With DFT (PBEsol), we obtain for a (11-20) slab of YCoO3 (yttrium cobaltite) (R-3c) (8.0 Å thick film) a valence band maximum below the vacuum level of 5.20 eV.
Calculations on neutral interstitial H (H_i) in ordered Na0.5Li0.5C (C2) (24 atoms per supercell) with DFT (PBE) yield a net magnetic moment of the simulation cell (spin only) of 1 Bohr magnetons and a maximum spin magnetic moment on a single atom of 0.216 Bohr magnetons.
As measured, bulk LiGaO2 (orthorhombic, Pna21) has a band gap of 5.6 eV. With HSE06@PBE, we obtain for a (11-20) slab of α-lithium gallate (8.7 Å thick film) a theoretical minimum vertical band gap of 4.290 eV.
Calculations on cubic SrF2 (Fm-3m) with HSE06@PBE yield a theoretical band-gap energy of 9.03 eV.
In the lab, BN (cubic, F-43m) shows an electron affinity of -0.3 eV. Calculations on a sheet of BN (P-6m2) (3 layers) with DFT (LDA) yield a CBM depth below vacuum of 1.76 eV.
Calculations on the neutral I vacancy (VI) in AsIMg2 (P3m1) (-0.75% biaxial strain in the (0001) plane of the ordered structure, 36-atom supercell) with DFT (PBE) yield a theoretical largest energy gap near the Fermi level of 1.131 eV and a theoretical HOMO-LUMO gap of 0.000 eV.
Calculations on a (100) slab of As2MoNb (Imm2) (10.0 Å thick film) with DFT (PBE) (remark: doubtful: it includes the strain energy of another functional's geometry) yield a surface energy σ of 1.88 J/m2.
Calculations on a Cl substitutional on N (ClN) (next to 1 Hf, 2 Mo and 3 Ti) in Hf3MoN6Ti2 (Pm) (8.33% Cl doping) with AM05 yield a DOS near E_F (about ±0.4 eV) of 0.333 states/eV per atom.
Calculations on In2Al2GaAs5 (C2) with DFT (PBEsol) yield a formation energy of -0.31 eV per atom.
With DFT (PBE), we obtain for the (010) surface of ZrTiC2 (Pmmn) (9.1 Å film) a work function of 4.14 eV.
Calculations on AsIn3P2 (I-4m2) with DFT (PBEsol) yield a G_Hill of 30.69 GPa, a modulus of elasticity (Hill average) of 79.41 GPa, an elastic stiffness coefficient c11 of 112.2 GPa, an elastic stiffness coefficient c12 of 29.58 GPa and an elastic stiffness coefficient c13 of 50.81 GPa.
As measured, HfGeO4 (I41/a) has a bulk modulus of 242 GPa (high-pressure angle-dispersive powder X-ray diffraction). With DFT (r2SCAN), we obtain for HfGeO4 (Cmmm) a bulk modulus B_0 of 238 GPa.